We ran DFT-PBEsol on the point defect As_S in Na3AuS2 (R-3c, no. 167) (doped with 12.5% arsenic) and found that its length of lattice vector a is 7.653 angstrom, its c lattice constant is 16.63 angstrom, its d_avg (doped site to nearest atom) is 2.365 angstrom and its atomic volume change ΔΩ/Ω0 is 1.900 %.

When Na substituting for Zr (site 2 of 2) in Zr3NbC4 (R-3m) (1 in 12) is calculated with DFT-PBEsol, the length of lattice vector a is 3.264 angstrom, the c lattice constant is 32.05 angstrom, the mean distance between the dopant and its 6 nearest neighbours is 2.421 angstrom and the atomic volume change ΔΩ/Ω0 is 0.488 %.

When the point defect Ni_Mn in MnTiO3-II (sublattice concentration 1/8) is calculated with DFT-PBEsol, the length of lattice vector a is 5.079 angstrom, the c lattice constant is 13.84 angstrom, the mean distance between the dopant and its 6 nearest neighbours is 2.068 angstrom and the atomic volume change ΔΩ/Ω0 is -0.797 %.

When As substituting for N in zinc-blende GaN (F-43m) (1 in 27) is calculated with DFT-r2SCAN, the length of lattice vector a is 4.542 angstrom, the mean distance between the dopant and its 4 nearest neighbours is 2.236 angstrom and the atomic volume change ΔΩ/Ω0 is 2.965 %.

When the point defect N_O (site 1 of 2) in GeSiO4 (C222_1, no. 20) (doped with 6.25% nitrogen) is calculated with DFT-PBE, the length of lattice vector a is 7.238 angstrom, the b-axis length is 7.209 angstrom, the c lattice constant is 7.082 angstrom, the mean distance between the dopant and its 2 nearest neighbours is 1.780 angstrom and the atomic volume change ΔΩ/Ω0 is 0.615 %.

We ran DFT-PBE on N substituting for O (next to 2 Hf) in GeHf2O6 (C222) (16.7% N) and found that its length of lattice vector a is 6.095 angstrom, its b-axis length is 10.18 angstrom, its c lattice constant is 6.596 angstrom, its mean distance between the dopant and its 2 nearest neighbours is 2.028 angstrom and its atomic volume change ΔΩ/Ω0 is 2.532 %.

When the point defect N_S (site 3 of 3) in TaMoS3Te (P3m1, no. 156) (sublattice concentration 1/12) is calculated with r2SCAN+D3(BJ), the length of lattice vector a is 3.318 angstrom, the c lattice constant is 12.63 angstrom, the mean distance between the dopant and its 3 nearest neighbours is 2.030 angstrom and the atomic volume change ΔΩ/Ω0 is -1.055 %.

We ran DFT-PBEsol on MoP (P-6m2, no. 187) and found that its length of lattice vector a is 3.209 angstrom, its c lattice constant is 3.172 angstrom, its density is 7.450 g cm⁻³, its average nearest-neighbor distance is 2.439 angstrom and its minimum interatomic distance is 2.439 angstrom. In experiments on it, a = 3.222, c = 3.191 Å (hexagonal) and the density is 7.34 g/cm³ (hexagonal, 298 K).

We ran DFT-PBEsol on Y4Sb2S3 (P-6m2, no. 187) and found that its length of lattice vector a is 8.350 angstrom, its c lattice constant is 3.951 angstrom, its density is 4.840 g cm⁻³, its average nearest-neighbor distance is 2.781 angstrom and its mean interatomic distance between antimony and its 6 nearest neighbouring atoms is 3.117 angstrom.

We ran DFT-PBE on FeB-type TiSi and found that its length of lattice vector a is 6.534 angstrom, its b-axis length is 3.646 angstrom, its c lattice constant is 5.006 angstrom, its density is 4.229 g cm⁻³, its average nearest-neighbor distance is 2.486 angstrom and its minimum interatomic distance is 2.406 angstrom. Experiment gives it a = 6.55, b = 3.64, c = 4.99 Å (published cell of synthetic TiSi, on the paper's own axes) and a density of 4.24 g/cm³ (orthorhombic).

We ran PBE+D3(BJ) on the point defect Pb_Bi (6-fold site) in laitakarite (Bi4Se3) (sublattice concentration 1/16) and found that its length of lattice vector a is 4.243 angstrom, its c lattice constant is 40.18 angstrom, its mean distance between the dopant and its 6 nearest neighbours is 3.049 angstrom and its atomic volume change ΔΩ/Ω0 is 0.129 %.

When the point defect Nb_Mo in ZrMoS4 (P-6m2, no. 187) (doped with 11.1% niobium) is calculated with PBE+D3(BJ), the length of lattice vector a is 3.347 angstrom, the c lattice constant is 11.97 angstrom, the mean distance between the dopant and its 6 nearest neighbours is 2.487 angstrom and the atomic volume change ΔΩ/Ω0 is 0.476 %.

When the point defect F_O (next to 3 Cd and 3 Zn) in MgCdZnO3 (P3m1, no. 156) (sublattice concentration 1/12) is calculated with DFT-PBEsol, the length of lattice vector a is 3.108 angstrom, the c lattice constant is 7.819 angstrom, the mean distance between the dopant and its 6 nearest neighbours is 2.335 angstrom and the atomic volume change ΔΩ/Ω0 is 2.080 %.

We ran DFT-PBE on the point defect Ta_Nb in WC-type NbN (doped with 12.5% tantalum) and found that its length of lattice vector a is 2.959 angstrom, its c lattice constant is 2.884 angstrom, its mean distance between the dopant and its 6 nearest neighbours is 2.226 angstrom and its atomic volume change ΔΩ/Ω0 is 0.031 %.

When Ti2SiGe (Pmmm, no. 47) is calculated with DFT-PBEsol, the length of lattice vector a is 3.630 angstrom, the b-axis length is 3.770 angstrom and the c lattice constant is 4.349 angstrom.

We ran DFT-r2SCAN on Hf3Co2Si3 (Cmcm, no. 63) and found that its length of lattice vector a is 3.800 angstrom, its b-axis length is 9.900 angstrom and its c lattice constant is 12.71 angstrom.

We ran DFT-PBE on MgHgZn2S4 (P3m1, no. 156) and found that its length of lattice vector a is 3.977 angstrom and its c lattice constant is 13.15 angstrom.

When α-Ti is calculated with DFT-PBE, the length of lattice vector a is 2.939 angstrom and the c lattice constant is 4.650 angstrom. Measurements on it find a = 2.95, c = 4.684 Å (α, hP2, 298 K).

When a 2D sheet of Hf2TiS6 is calculated with DFT-PBEsol, the length of lattice vector a is 6.104 angstrom and the thickness between the outermost atoms is 2.866 angstrom.

We ran DFT-r2SCAN on Y3C2I (P-3m1, no. 164) and found that its length of lattice vector a is 3.740 angstrom and its c lattice constant is 10.40 angstrom.

We ran DFT-PBE on ScGaN2 (P3m1, no. 156) and found that its length of lattice vector a is 3.388 angstrom, its c lattice constant is 5.302 angstrom, its density is 4.496 g cm⁻³, its average nearest-neighbor distance is 2.006 angstrom and its minimum interatomic distance is 1.967 angstrom.

We ran DFT-PBEsol on TaW2 (Fmmm, no. 69) and found that its length of lattice vector a is 3.185 angstrom, its b-axis length is 4.533 angstrom, its c lattice constant is 13.50 angstrom, its density is 18.70 g cm⁻³, its average nearest-neighbor distance is 2.728 angstrom and its minimum interatomic distance is 2.707 angstrom.

We ran DFT-PBEsol on B2AlAsSb2 (P3m1) and found that its length of lattice vector a is 3.785 angstrom and its c lattice constant is 9.448 angstrom.

When GeSi4C (P3m1, no. 156) is calculated with DFT-PBEsol, the length of lattice vector a is 3.606 angstrom, the c lattice constant is 9.122 angstrom, the density is 3.184 g cm⁻³, the average nearest-neighbor distance is 2.173 angstrom and the minimum interatomic distance is 2.019 angstrom.

When the point defect Sb_Ge (next to 3 Si and 1 Sn) in SnSi5C4Ge2 (R3, no. 146) (sublattice concentration 1/4) is calculated with DFT-r2SCAN, the length of lattice vector a is 6.008 angstrom, the c lattice constant is 17.11 angstrom, the mean distance between the dopant and its 4 nearest neighbours is 2.503 angstrom and the atomic volume change ΔΩ/Ω0 is 3.588 %.

We ran DFT-PBEsol on O substituting for N (site 6 of 6) in Hf2Zr3TiN6 (P3m1) (5.56% O) and found that its length of lattice vector a is 3.168 angstrom, its c lattice constant is 15.55 angstrom, its mean distance between the dopant and its 6 nearest neighbours is 2.324 angstrom and its atomic volume change ΔΩ/Ω0 is 0.062 %.

When the point defect Mg_Ga in GaSb (P3m1, no. 156) (sublattice concentration 1/18) is calculated with DFT-r2SCAN, the length of lattice vector a is 4.334 angstrom, the c lattice constant is 7.148 angstrom, the mean distance between the dopant and its 4 nearest neighbours is 2.746 angstrom and the atomic volume change ΔΩ/Ω0 is 0.773 %.

We ran DFT-PBE on a 2D sheet of GeBiInTe4 (with +1% equibiaxial strain applied in the sheet plane) and found that its length of lattice vector a is 4.377 angstrom and its thickness between the outermost atoms is 10.64 angstrom.

When the point defect In_Cu in Ba2LaCu2TaO8 (P4/mmm, no. 123) (sublattice concentration 1/4) is calculated with DFT-PBEsol, the length of lattice vector a is 4.012 angstrom, the c lattice constant is 11.93 angstrom, the mean distance between the dopant and its 4 nearest neighbours is 2.081 angstrom and the atomic volume change ΔΩ/Ω0 is 2.986 %.

When Ba2TiTaO6 (P4/mmm, no. 123) is calculated with DFT-PBEsol, the length of lattice vector a is 4.038 angstrom and the c lattice constant is 8.093 angstrom.

When the point defect Li_Cu in AuCuSn8 (C222, no. 21) (sublattice concentration 1/4) is calculated with DFT-PBE, the length of lattice vector a is 6.484 angstrom, the b-axis length is 12.23 angstrom, the c lattice constant is 6.463 angstrom, the mean distance between the dopant and its 8 nearest neighbours is 2.862 angstrom and the atomic volume change ΔΩ/Ω0 is 0.273 %.

We ran DFT-PBEsol on a slab model of the (001) surface of LiF (thickness: approx. 10 Å) and found that its length of lattice vector a is 2.831 angstrom, its average nearest-neighbor distance is 1.989 angstrom and its thickness between the outermost atoms is 8.077 angstrom.